DFT results

Q: What does MACE-MPA-0 (machine-learned potential) give for Pt$_{7}$Al (Fm$\bar{3}$m)?
A: The bulk modulus B is 251 GPa.

Task: estimate the SG4 result for cadmium stannate (Fddd).
Answer: bulk modulus B 95 GPa

Q: What does PET-OMat-S (machine-learned potential) give for CoPt$_{2}$PdSi$_{4}$ (Pm)?
A: The bulk modulus B is 171 GPa.

Q: What does PET-OMat-S (machine-learned potential) give for tungsten diboride (R$\bar{3}$m)?
A: The bulk modulus B is 311 GPa.
Experiment gives WB2 (P63/mmc) a bulk modulus of 349 GPa (powder, ultrasonic).

Q: What does DFT (r2SCAN) give for HfPdNiGa (F$\bar{4}$3m)?
A: The bulk modulus B is 174 GPa.

Task: estimate the DFT (PBEsol) result for LaPtSi2 (Cmcm).
Answer: bulk modulus B 119 GPa

Task: estimate the SevenNet-0 (machine-learned potential) result for NaSc2SbO6 (R3).
Answer: bulk modulus B 120 GPa

Task: estimate the DFT-LDA result for SrSn$_{2}$Te$_{3}$ (Immm).
Answer: bulk modulus B 48 GPa

Task: estimate the PET-MAD-S 1.6 (machine-learned potential) result for InAl4BAs6 (P3m1).
Answer: bulk modulus B 70 GPa

Q: What does PET-OMat-S (machine-learned potential) give for Mg3Sb2O8 (Cmce)?
A: The bulk modulus B is 95 GPa.

Q: What does MACE-MPA-0 (machine-learned potential) give for SnGeO$_{3}$ (Cmcm)?
A: The bulk modulus B is 41 GPa.

Q: What does MACE-MPA-0 (machine-learned potential) give for PtNi2CuTi4 (P4mm)?
A: The bulk modulus B is 140 GPa.

Task: estimate the MACE-MPA-0+D3(BJ) (machine-learned potential) result for carbonyl sulfide (R3m).
Answer: bulk modulus B 8 GPa

Task: estimate the DFT (r2SCAN) result for TaCo$_{2}$Al$_{5}$ (I4/mmm) (pressure: 6 GPa).
Answer: bulk modulus B 186 GPa

Task: estimate the PET-OMat-S (machine-learned potential) result for NbMo$_{2}$Pt$_{2}$Si$_{6}$ (Cm).
Answer: bulk modulus B 180 GPa

Task: estimate the DFT (PBEsol) result for Ca$_{2}$FeN$_{2}$ (C2/m) (remark: not the ground state).
Answer: bulk modulus B 87 GPa

Task: estimate the PET-OMat-S (machine-learned potential) result for Pt4GeS5 (R-3m).
Answer: bulk modulus B 114 GPa

Q: What does DFT (r2SCAN) give for BaInO$_{3}$ (Pm$\bar{3}$m)?
A: The bulk modulus B is 115 GPa.

Task: estimate the PET-OMat-S (machine-learned potential) result for Hg$_{3}$Sn$_{2}$Se$_{5}$ (I4/mmm).
Answer: bulk modulus B 51 GPa

Task: estimate the PET-OMat-S (machine-learned potential) result for Mn$_{5}$Fe$_{2}$Co$_{3}$ (P4/mmm).
Answer: bulk modulus B 176 GPa

Task: estimate the PET-OMat-S (machine-learned potential) result for HgCdSSe (P3m1).
Answer: bulk modulus B 46 GPa

Q: What does DFT (PBEsol) give for Sr$_{5}$Pd (P4/mmm)?
A: The bulk modulus B is 18 GPa.

Task: estimate the Stillinger-Weber (force field) result for Hg$_{5}$Se$_{3}$Te$_{2}$ (Imm2).
Answer: bulk modulus B 47 GPa

Q: What does DFT-LDA give for MgIn2Se4 (P-42m)?
A: The bulk modulus B is 39 GPa.

Task: estimate the DFT (PBEsol) result for Cs$_{2}$MgSnSe$_{4}$ (I$\bar{4}$2m).
Answer: bulk modulus B 21 GPa

Task: estimate the MACE-MPA-0 (machine-learned potential) result for Co2Ag3Ni3 (Amm2).
Answer: bulk modulus B 134 GPa

Task: estimate the MACE-MPA-0 (machine-learned potential) result for TiVCrN$_{3}$ (P3m1).
Answer: bulk modulus B 244 GPa

Q: What does PET-OMat-S (machine-learned potential) give for Mn2Fe2PtNi3 (C2/m)?
A: The bulk modulus B is 109 GPa.

Q: What does DFT (r2SCAN) give for Lu$_{3}$Zn$_{4}$Si$_{2}$ (P$\bar{6}$2m)?
A: The bulk modulus B is 96 GPa.

Task: estimate the WC result for CaIn$_{2}$Pb (P4/mmm).
Answer: bulk modulus B 42 GPa

Q: What does PET-MAD-S 1.6 (machine-learned potential) give for ScInS$_{2}$ (R$\bar{3}$m)?
A: The bulk modulus B is 50 GPa.

Q: What does MACE-MPA-0 (machine-learned potential) give for CoRu2Ni3Si6 (P4mm)?
A: The bulk modulus B is 173 GPa.